Calculated properties

formula & symmetry & theory & result & expt. \\
\hline
MnFe$_{14}$Ga & No. 65 & r2SCAN meta-GGA & d ln μ/d ln V of the magnetic moment μ 0.71; bulk modulus under hydrostatic loading 152 GPa & - \\
Li$_2$CuW$_2$O$_8$ & No. 2 & r2SCAN+U & paramagnetic Curie–Weiss temperature -6.0 K & Curie-Weiss temperature = -12 K (roughly, from the susceptibility above 80 K, on a polycrystal) \\